Calculated properties

Crystal; Space group; Case; Functional; Volume [Å³/atom]; experiment
NbO8Ti3; Pmm2; +2.4% equibiaxial strain in (010); r2SCAN meta-GGA; 17.9; -
GeHfO4; Pmmm; -; MACE-MPA-0 (machine-learned potential); 11.4; GeHfO4 (I41/a): volume = 10.34 Å³/atom (diffraction)
AsBr2Ge2Rb; P-6m2; -; r2SCAN meta-GGA; 28.3; -
Mg3SeSi; P3m1; -; DFT-LDA; 21.3; -
half-Heusler NiSbTm; -; -; GGA-PBEsol; 20.4; volume = 20.26 Å³/atom (diffraction)
HfPtSe4; C2/m; +2.4% equibiaxial strain in (100); PBE+D3(BJ); 23.2; -
BaSrTi2O6; Cm; -1.5% biaxial strain in the (001) plane; GGA-PBE; 12.9; -
Ba2O6PbSn; P4/mmm; P4/mmm-type order, 33% pairs of dissimilar atoms; GGA-PBE; 15.5; -